1. MgLaScO4 (I4mm): SevenNet-l3i5 (machine-learned potential) V/N 12.6 Å³ per atom
2. α-quartz GeO2 (P3221): MACE-MPA-0 (machine-learned potential) V/N 14.4 Å³ per atom [experiment: volume 13.54 Å³/atom (298 K, diffraction)]
3. YSc2N3 (P-3m1), -2% uniaxial strain along [0001]: r2SCAN energy relative to the unstrained structure 5.859 meV per atom, uniaxial stress (tension positive) -7.483 GPa
4. double perovskite Sr2MgWO6 (I4/m, No. 87): LDA (remark: doubtful: it includes the strain energy of another functional's geometry) energy relative to the P4/mbm phase -183.9 meV per atom
5. Nb2AsP (Imm2), +1% uniaxial strain along [100], other dimensions held: MACE-MPA-0 (machine-learned potential) energy relative to the unstrained structure 1.703 meV per atom, uniaxial stress (tension positive) 3.236 GPa
6. In3Ga2P5 (R3m, No. 160), ε_[11-20] = +1.5%, uniaxial: PET-OMat-S (machine-learned potential) energy relative to the unstrained structure 1.468 meV per atom, uniaxial stress (tension positive) 1.315 GPa
7. ZrNiSi2 (P4/mmm, No. 123): WC mean density of states in a window of roughly ±0.2 eV centred on E_F 0.472 states/eV per atom, ⟨v_F⟩ 4.746 10⁵ m/s
8. HfSi3O8 (C2/m, No. 12): PBE calculated band gap E_g 3.42 eV
9. Be2ZnCd3SSe5 (P3m1): PET-OMAD-S (machine-learned potential) bulk modulus K 60 GPa
10. α-GaPO4 (P3121, No. 152), biaxially strained by +2.4% in the (0001) plane: SevenNet-0 (machine-learned potential) energy relative to the unstrained structure 3.006 meV per atom, direction-averaged in-plane stress σ_ip (positive for tension) 1.419 GPa
11. Pb6SnS7 (R-3m): WC calculated band gap E_g 0.21 eV
12. GaAl2As3 (P3m1), -1.2% biaxial strain in the (0001) plane: PET-MAD-S 1.6+D3(BJ) (machine-learned potential) energy relative to the unstrained structure 3.257 meV per atom, direction-averaged in-plane stress σ_ip (positive for tension) -1.962 GPa